DFT results

When tetragonal HfZrO4 in P-4m2 ((100) biaxial strain, ε = -1.5%) is calculated with MACE-MPA-0 (machine-learned potential), the mean atomic volume is 11.3 Å3/atom.
When rhombohedral SnSi4 in R3m ((0001) biaxial strain, ε = -1.2%) is calculated with SevenNet-0 (machine-learned potential), the mean atomic volume is 22.5 Å3/atom.
When Pb3S2Se in I4/mmm (+1.6% biaxial strain in the (001) plane) is calculated with SevenNet-l3i5 (machine-learned potential), the mean atomic volume is 28.8 Å3/atom.
We ran MEAM (force field) on rock salt TiN in Fm-3m ((001) biaxial strain, ε = -1%) and found that its mean atomic volume is 9.4 Å3/atom. Measurements on unstrained TiN (Fm-3m) find a volume of 9.49 Å³/atom (diffraction).
We ran AM05 on orthorhombic Hf3TiC4 in Cmmm and found that its mean atomic volume is 11.6 Å3/atom.
We ran DFT-LDA on L12 Fe3Ga and found that its mean atomic volume is 11.3 Å3/atom. In experiments on it, the volume is 12.67 Å³/atom (diffraction).
When cubic Ag2HgGe in F-43m is calculated with DFT (PBEsol), the mean atomic volume is 18.5 Å3/atom.
When RhAl in P63/mmc is calculated with DFT (PBEsol), the mean atomic volume is 13.8 Å3/atom.
We ran DFT (PBE) on CaCdF4 in R-3m and found that its mean atomic volume is 13.9 Å3/atom.
We ran DFT (PBE) on monoclinic In5BN6 in Cm and found that its mean atomic volume is 14.6 Å3/atom.
We ran DFT (PBE) on rhombohedral Hf2WTi2C5 in R3m (+2.25% [1-100] uniaxial strain) and found that its mean atomic volume is 11.3 Å3/atom.
When tetragonal FeSe in P4/nmm is calculated with DFT-LDA (remark: doubtful), the mean atomic volume is 17.1 Å3/atom. Measurements on it find a volume of 19.65 Å³/atom (293 K, diffraction).
When rhombohedral AuAlAsCl in R3m is calculated with SCAN, the mean atomic volume is 24.7 Å3/atom.
When rhombohedral Sb2Se2Te in R-3m ((0001) biaxial strain, ε = -1%) is calculated with r²SCAN+rVV10, the mean atomic volume is 28.7 Å3/atom. Measurements on unstrained Sb2Se2Te (R3m) find a volume of 28.79 Å³/atom (diffraction).
We ran DFT (PBE) on orthorhombic MoB4 in Immm and found that its mean atomic volume is 8.6 Å3/atom.
We ran DFT (PBE) on HfSiC2 in P63mc and found that its mean atomic volume is 13.4 Å3/atom.
We ran rigid-ion Morse (force field) on MgZn2O3 in P3m1 and found that its mean atomic volume is 11.8 Å3/atom.
We ran MACE-MPA-0 (machine-learned potential) on SrCd in Pm-3m and found that its mean atomic volume is 33.9 Å3/atom. When SrCd (Pm-3m) is measured, the volume is 32.07 Å³/atom (diffraction).
We ran r2SCAN meta-GGA on monoclinic Cs2AuCuO2 in C2/m and found that its mean atomic volume is 28.2 Å3/atom.
We ran PBE+D3 on hexagonal Al2SeS in P-6m2 and found that its mean atomic volume is 23.8 Å3/atom.
We ran MACE-MPA-0 (machine-learned potential) on V3InN4 in Pm-3m (remark: not the ground state) and found that its mean atomic volume is 10.2 Å3/atom.
We ran PET-MAD-S 1.6+D3(BJ) (machine-learned potential) on monoclinic ZrTi3O8 in Cm and found that its mean atomic volume is 12.0 Å3/atom.
When rhombohedral SnGe9 in R3m is calculated with WC, the mean atomic volume is 24.7 Å3/atom.
When rhombohedral Co6MnO8 in R-3m is calculated with MACE-MPA-0 (machine-learned potential) (remark: doubtful), the mean atomic volume is 10.6 Å3/atom.